r2SCAN predicts that bromine(III) fluoride in Cmc2₁, #36 has a formation enthalpy of -0.92 eV per atom. r2SCAN predicts that intermetallic Mo₃Ru₄Pd in P6̄m2, #187 has a formation enthalpy of 0.03 eV per atom. r2SCAN+rVV10 predicts that BeIn2At4 in Fddd has a formation enthalpy of -0.31 eV per atom. r2SCAN+U gives manganous ferrite in Cm, #8 a formation enthalpy of -1.78 eV per atom. In the lab, MnFe2O4 (Fd-3m) shows a formation enthalpy of -1230 kJ/mol (298 K, thermochemical tables).